Calculated properties

Task: estimate the DFT-PBEsol result for hexagonal-diamond germanium in P6_3/mmc (ε_biax = +1.5% in the (0001) plane, all other strains zero).
Answer: strain energy 5.120 meV per atom and mean in-plane stress σ∥ (positive = tensile) 2.354 GPa

Task: estimate the DFT (r2SCAN) result for MnNiAl2 in P4/mmm.
Answer: magnetization M 0.64 μB/atom
When Ni0.5Mn0.5Al (alloy, Pm-3m) is measured, the saturation moment per atom is 0.385 μB (4 K, vibrating sample magnetometry).

Task: estimate the DFT (LDA) result for cubic Ga4Sb3N in P-43m.
Answer: calculated band gap 0.00 eV

Task: estimate the DFT-PBEsol result for tetragonal LiLaIn6 in P4/mmm (under uniaxial strain of +3% in the [110] direction, other dimensions fixed).
Answer: largest La–ligand distance in the first coordination shell 3.385 angstrom

Task: estimate the DFT-PBE result for tetragonal Sr3HfTi2O9 in P4/mmm (remark: without LO-TO splitting).
Answer: maximum zone-center phonon frequency (no LO-TO splitting) 759 cm⁻¹

Task: estimate the PBEsol+U result for rhombohedral CuAlAsCl in R3m (ε_biax = +1.2% in the (0001) plane).
Answer: electron band mass 0.20 m₀

Q: What does DFT (r2SCAN) give for In3AlO6 in R3 (+0.5% biaxial strain in the (11-20) plane)?
A: The strain energy is 0.384 meV per atom and the mean in-plane stress σ∥ (positive = tensile) is 1.398 GPa.

Q: What does HSE06@PBE give for CuAu-ordered GaAlN2 (ε_biax = -1% in the (001) plane)?
A: The calculated minimum vertical band gap is 4.006 eV.

Q: What does GLLB-SC give for monoclinic Ge8S3Se4Te in Pm (strained +4.5% in shear between [001] and [010])?
A: The electron band mass is 0.26 m₀.

Task: estimate the DFT (r2SCAN) result for orthorhombic TiWAl6 in Cmmm.
Answer: enthalpy of formation -0.34 eV/atom

Task: estimate the DFT-PBE result for trigonal lanthanum scandate in P3m1.
Answer: directional harmonic mean hole mass ⟨1/mh*⟩⁻¹ 1.909 m₀

Task: estimate the DFT-PBE result for orthorhombic Ti2MnCo3 in Pmma.
Answer: maximum local spin moment 3.230 Bohr magnetons

Task: estimate the PET-MAD-S 1.6 (machine-learned potential) result for tetragonal Si2GeSn in P-4m2 (ε_biax = +2% in the (001) plane, all other strains zero).
Answer: strain energy 8.857 meV per atom and mean in-plane stress σ∥ (positive = tensile) 2.795 GPa

Task: estimate the r2SCAN+D3(BJ) result for tetragonal SnPb2Ge3 in I-4m2 (ε_biax = -0.75% in the (001) plane).
Answer: electronic density of states near the Fermi level (within about 0.2 eV) 0.122 states/eV per atom

Q: What does DFT (LDA) give for trigonal Mo2SSe3 in P3m1 (ε_biax = +2% in the (0001) plane)?
A: The electron band mass is 0.65 m₀.

Q: What does DFT-PBE give for Ba2SrZr3O9 in P-3m1?
A: The atomic volume is 15.0 Å³ per atom.

Task: estimate the GFN1-xTB (tight binding) result for bulk Janus 3R-MoSSe (remark: doubtful: it relaxed to a cell whose proportions differ from the given one's by over 8%).
Answer: directional harmonic mean hole mass ⟨1/mh*⟩⁻¹ 1.193 m₀

Q: What does PBE0@PBE give for monoclinic MgZnSi2O6 in Cm (ε_biax = +0.5% in the (100) plane)?
A: The calculated minimum vertical band gap is 6.368 eV.

Q: What does hybrid DFT (HSE06) give for a free-standing 2D crystal of boron nitride (biaxial in-plane strain ε = +1.5%)?
A: The calculated minimum vertical band gap is 6.010 eV.

Task: estimate the HSE06@PBE result for KNaMgF4 in I4mm (-3.6% biaxial strain in the (001) plane, other dimensions held).
Answer: calculated band gap 8.77 eV

Q: What does DFT-PBEsol give for PbSi5N8 in Pm (on the lattice of GeSi5N8)?
A: The average nearest-neighbor distance is 1.746 angstrom and the ⟨dNN⟩ (Pb site, 4-fold coordination) is 2.066 angstrom.

Task: estimate the DFT-PBE result for RhCuAl2 in Fm-3m.
Answer: atomic volume 13.5 Å³ per atom

Q: What does SevenNet-l3i5 (machine-learned potential) give for Mg2GeSiO6 in Cc?
A: The atomic volume is 11.7 Å³ per atom.

Q: What does PW91 give for CuPt-ordered In2PAs in R3m (ε_biax = +3% in the (0001) plane)?
A: The strain energy is 17.05 meV per atom and the mean in-plane stress σ∥ (positive = tensile) is 3.057 GPa.

Q: What does DFT (r2SCAN) give for a free-standing 2D crystal of indium monotelluride?
A: The ionization energy is 5.24 eV.

Task: estimate the DFT-PBE result for hexagonal TaSiC2 in P6_3mc.
Answer: theoretical density 7.760 g/cm^3, average nearest-neighbor distance 1.971 angstrom, a 3.216 angstrom, lattice parameter c 11.13 angstrom and ⟨dNN⟩ (Ta site, 4-fold coordination) 2.086 angstrom

Q: What does DFT-PBE give for tetragonal OsIrGe in P4/nmm (remark: doubtful: it includes the strain energy of another functional's geometry)?
A: The enthalpy of formation is 0.29 eV/atom.

Q: What does DFT-PBEsol give for hexagonal BeCe2As2Te in P-6m2 (pressurized to 1.5 GPa)?
A: The maximum local spin moment is 0.847 Bohr magnetons.

Task: estimate the DFT (LDA) result for trigonal YScInN3 in P3m1 (strained +3.6% in shear between [11-20] and [0001]).
Answer: calculated minimum vertical band gap 1.930 eV

Q: What does MACE-MPA-0 (machine-learned potential) give for L12 LaSn3 in Pm-3m?
A: The frequency of the lowest Γ-point optical mode (negative values denote imaginary frequencies) is 33.80 cm⁻¹.

Task: estimate the DFT-PBE result for monoclinic Co3Ni5Si8 in Pm (uniaxially strained by +1% along [001]).
Answer: electronic density of states near the Fermi level (within about 0.4 eV) 0.345 states/eV per atom, strain energy 0.480 meV per atom and uniaxial normal stress (compression negative) 1.515 GPa

Task: estimate the DFT (r2SCAN) result for cubic Pd3Ir in Pm-3m.
Answer: atomic volume 14.7 Å³ per atom